DFT results

Cd3Zn5Te8 (R3m), at 4.5 GPa / r²SCAN / cell length a 4.304 Å / c-axis length 85.41 Å / crystallographic density Dx 6.126 g/cc / average nearest-neighbor distance ⟨dNN⟩ 2.621 Å / shortest Te–neighbor distance in the first coordination shell 2.576 Å / longest Te–X distance (X = first-shell neighbor) 2.742 Å
Ir2Pd2CoNi3Si4 (Fmm2), C2 atomic arrangement / SevenNet-0 (machine-learned potential) / volume per atom 12.6 A^3/atom
Ta2Co (I4/mcm), uniaxially strained by -1.6% along [001] / r²SCAN / volume per atom 15.2 A^3/atom; vs experiment: unstrained Ta2Co (I4/mcm): volume = 15.49 Å³/atom (diffraction)
CsScS2 (P6_3/mmc), under 2 GPa / GGA-PBEsol / volume per atom 23.9 A^3/atom
C9H4ClN3S2 (P2_1/c) / HSE06+D3 / volume per atom 13.2 A^3/atom
Ca3HfMoO7 (I4mm) / r²SCAN / density of states within about 0.4 eV of the Fermi energy 0.243 states/eV per atom
HfSn2Se3S3 (R3) / r²SCAN+D3(BJ) / cell length a 6.477 Å / c-axis length 18.35 Å / crystallographic density Dx 5.596 g/cc / average nearest-neighbor distance ⟨dNN⟩ 2.582 Å
La2BiAlO6 (I4/m) / GGA-PBEsol / formation enthalpy -2.73 eV per atom
NbCo3NiAg (Cc) / GGA-PBEsol / net magnetization 0.34 μB/atom
CsAgAu2Se2 (C2/m), +1.6% biaxial (001) strain at constant perpendicular cell length / r²SCAN / electron band mass 0.38 m0
Cu5Ga (Cmmm) / r²SCAN (remark: doubtful: it includes the strain energy of another functional's geometry) / formation enthalpy -0.07 eV per atom
scheelite-type barium tungsten oxide, -0.75% equibiaxial strain in (001) / GGA-PBEsol / strain-induced change in total energy 0.867 meV per atom / average in-plane stress (tensile positive) -0.860 GPa